{"compound": "SiTe", "space_group": "Cmc21", "method": "r2SCAN+rVV10", "V/N [Å3/atom]": 29}
{"compound": "ordered ZnSe0.25S0.75", "space_group": "I-42m", "method": "r2SCAN", "V/N [Å3/atom]": 20}
{"compound": "trirutile VTa2O6", "method": "r2SCAN", "V/N [Å3/atom]": 12, "experimental value": "volume = 11.05 Å³/atom (diffraction)"}
{"compound": "cubic FeVSb", "method": "r2SCAN", "V/N [Å3/atom]": 17}
{"compound": "Hg3Ca", "space_group": "P63/mmc", "method": "r2SCAN", "V/N [Å3/atom]": 25}
{"compound": "NbKF6", "space_group": "P42/mcm", "method": "r2SCAN", "V/N [Å3/atom]": 17, "experimental value": "NbKF6 (P-4c2): volume = 16.85 Å³/atom (diffraction)"}
{"compound": "Bi2SeS2", "space_group": "Pnma", "method": "r2SCAN+D4", "V/N [Å3/atom]": 27}
{"compound": "ordered Sr0.5Ca0.5Al2", "space_group": "Imm2", "method": "r2SCAN", "V/N [Å3/atom]": 24}
{"compound": "VRh2", "space_group": "Pnma", "method": "r2SCAN", "V/N [Å3/atom]": 14}
{"compound": "ordered In0.25Al0.75Sb", "space_group": "P-43m", "method": "r2SCAN+rVV10", "V/N [Å3/atom]": 30}
{"compound": "CdMg2Se3", "space_group": "Cc", "method": "r2SCAN", "V/N [Å3/atom]": 27}
{"compound": "La", "space_group": "Im-3m", "method": "r2SCAN+rVV10", "V/N [Å3/atom]": 37, "experimental value": "La (Fm-3m): volume = 37.30 Å³/atom (diffraction)"}
{"compound": "Ga2PbO4", "space_group": "Ama2", "method": "r2SCAN", "V/N [Å3/atom]": 15, "experimental value": "volume = 15.07 Å³/atom (diffraction)"}
{"compound": "Bi4Au3Cs2", "space_group": "Fmmm", "method": "r2SCAN", "V/N [Å3/atom]": 37}
{"compound": "ZnRh2Si", "space_group": "Fm-3m", "method": "r2SCAN", "V/N [Å3/atom]": 13}
{"compound": "ZrSi2-type HfSi2", "method": "r2SCAN", "V/N [Å3/atom]": 16, "experimental value": "volume = 16.23 Å³/atom (diffraction)"}